DFT results

Q: What does r2SCAN meta-GGA give for RaPd2Sb (Pnma)?
A: The D_calc is 9.25 g cm⁻³, the energy above the lowest-energy combination of other phases is 19 meV atom⁻¹, the atomization energy per atom is 3.78 eV per atom and the electronic DOS g(EF) is 0.28 per eV per atom.

Q: What does r²SCAN+rVV10 give for NiHfBr₆ (P-31c)?
A: The D_calc is 5.28 g cm⁻³, the energy above the lowest-energy combination of other phases is 1 meV atom⁻¹ and the atomization energy per atom is 3.80 eV per atom.

Task: estimate the r2SCAN meta-GGA result for Ba₂CuIrO₆ (I4/m).
Answer: D_calc 7.81 g cm⁻³, energy above the lowest-energy combination of other phases 14 meV atom⁻¹ and atomization energy per atom 5.01 eV per atom

Q: What does r²SCAN+rVV10 give for Sc₆As₅Te (C2/m)?
A: The D_calc is 5.07 g cm⁻³, the energy above the lowest-energy combination of other phases is 14 meV atom⁻¹, the atomization energy per atom is 5.18 eV per atom and the electronic DOS g(EF) is 0.20 per eV per atom.

Q: What does r²SCAN+rVV10 give for dibarium silicide (Ba₂Si) (Pnma)?
A: The D_calc is 4.44 g cm⁻³, the energy above the lowest-energy combination of other phases is -40 meV atom⁻¹ and the atomization energy per atom is 3.56 eV per atom.

Task: estimate the DFT (PBEsol) result for Co2Si (Pnma).
Answer: D_calc 7.88 g cm⁻³, energy above the lowest-energy combination of other phases -21 meV atom⁻¹ and electronic DOS g(EF) 0.84 per eV per atom
In the lab, Co2Si (Pnma) shows a density of 7.28 g/cm³ (C37).

Task: estimate the r2SCAN meta-GGA result for β-trilithium arsenate.
Answer: D_calc 3.20 g cm⁻³, energy above the lowest-energy combination of other phases -146 meV atom⁻¹ and atomization energy per atom 4.46 eV per atom
In experiments on Li3AsO4 (Pmn21), the density is 3.07 g/cm³ (orthorhombic, 288 K).

Task: estimate the r2SCAN meta-GGA result for ZrPd₅Te (P4/mmm).
Answer: D_calc 9.95 g cm⁻³, energy above the lowest-energy combination of other phases 58 meV atom⁻¹, atomization energy per atom 4.64 eV per atom and electronic DOS g(EF) 0.45 per eV per atom

Task: estimate the r²SCAN+rVV10 result for 4H-zinc(II) sulfide.
Answer: D_calc 4.18 g cm⁻³, energy above the lowest-energy combination of other phases -569 meV atom⁻¹ and atomization energy per atom 3.35 eV per atom
In experiments on ZnS (wurtzite, P63mc), the density is 4088 kg/m³ (298 K). In experiments on ZnS (zinc blende, F-43m), the cohesive energy is 609 kJ/mol.

Task: estimate the r2SCAN meta-GGA result for Ti₅S₈ (C2/m).
Answer: D_calc 3.49 g cm⁻³, energy above the lowest-energy combination of other phases 2 meV atom⁻¹, atomization energy per atom 5.23 eV per atom and electronic DOS g(EF) 0.39 per eV per atom

Task: estimate the r2SCAN meta-GGA result for Ta₃GaC (Cmcm).
Answer: D_calc 14.24 g cm⁻³, energy above the lowest-energy combination of other phases 5 meV atom⁻¹, atomization energy per atom 7.38 eV per atom and electronic DOS g(EF) 0.38 per eV per atom

Q: What does r²SCAN+rVV10 give for iodyl disulfate (S₂I₂O₁₁) (P2₁/c)?
A: The D_calc is 4.02 g cm⁻³, the energy above the lowest-energy combination of other phases is -31 meV atom⁻¹ and the atomization energy per atom is 3.50 eV per atom.

Task: estimate the r2SCAN meta-GGA result for Sc₂VTe₄ (C2/m).
Answer: D_calc 5.57 g cm⁻³, energy above the lowest-energy combination of other phases -8 meV atom⁻¹ and atomization energy per atom 4.34 eV per atom

Task: estimate the r2SCAN meta-GGA result for nickeline (nickel monoarsenide) (P6₃/mmc).
Answer: D_calc 7.88 g cm⁻³, energy above the lowest-energy combination of other phases 7 meV atom⁻¹, atomization energy per atom 4.04 eV per atom and electronic DOS g(EF) 0.46 per eV per atom
In the lab, it shows a density of 7.57 g/cm³ (hexagonal).

Task: estimate the r²SCAN+rVV10 result for Ho₃GaS₆ (Cmc2₁).
Answer: D_calc 5.67 g cm⁻³ and energy above the lowest-energy combination of other phases -5 meV atom⁻¹

Q: What does r²SCAN+rVV10 give for AgSeO₃ (C2/m)?
A: The D_calc is 5.02 g cm⁻³, the energy above the lowest-energy combination of other phases is 56 meV atom⁻¹ and the atomization energy per atom is 3.45 eV per atom.

Task: estimate the r²SCAN+rVV10 result for In₂SbP (I-42d).
Answer: D_calc 5.34 g cm⁻³, energy above the lowest-energy combination of other phases 24 meV atom⁻¹ and atomization energy per atom 3.15 eV per atom

Q: What does r2SCAN meta-GGA give for HfTe (P4/nmm)?
A: The D_calc is 9.85 g cm⁻³, the energy above the lowest-energy combination of other phases is 27 meV atom⁻¹, the atomization energy per atom is 5.10 eV per atom and the electronic DOS g(EF) is 0.60 per eV per atom.

Q: What does r²SCAN+rVV10 give for Sr₂ZnAsN (P2₁/m)?
A: The D_calc is 4.91 g cm⁻³, the energy above the lowest-energy combination of other phases is -59 meV atom⁻¹ and the atomization energy per atom is 3.71 eV per atom.

Q: What does r2SCAN meta-GGA give for Ti2AlSi3 (Amm2)?
A: The D_calc is 3.94 g cm⁻³, the energy above the lowest-energy combination of other phases is 7 meV atom⁻¹, the atomization energy per atom is 5.05 eV per atom and the electronic DOS g(EF) is 0.33 per eV per atom.

Task: estimate the r2SCAN meta-GGA result for Zr₂CoNi₆ (C2/m).
Answer: D_calc 8.63 g cm⁻³, energy above the lowest-energy combination of other phases 33 meV atom⁻¹, atomization energy per atom 5.23 eV per atom and electronic DOS g(EF) 0.81 per eV per atom

Task: estimate the r2SCAN meta-GGA result for AlGe (P2₁/c).
Answer: D_calc 3.94 g cm⁻³, energy above the lowest-energy combination of other phases 33 meV atom⁻¹ and atomization energy per atom 3.70 eV per atom

Task: estimate the r2SCAN meta-GGA result for VCo47Ga16 (Fmm2).
Answer: D_calc 8.86 g cm⁻³, energy above the lowest-energy combination of other phases 88 meV atom⁻¹, atomization energy per atom 4.27 eV per atom and electronic DOS g(EF) 0.91 per eV per atom

Task: estimate the r2SCAN meta-GGA result for scandium(III) oxide (Sc₂O₃) (R-3c).
Answer: D_calc 3.92 g cm⁻³, energy above the lowest-energy combination of other phases 37 meV atom⁻¹ and atomization energy per atom 7.14 eV per atom
In the lab, Sc2O3 (Ia-3) shows a density of 3.864 g/cm³ (powder, given as specific gravity) and a cohesive energy of 7.03 eV per atom (with the zero-point motion left in, extrapolated to 0 K, from enthalpies of formation and atomisation).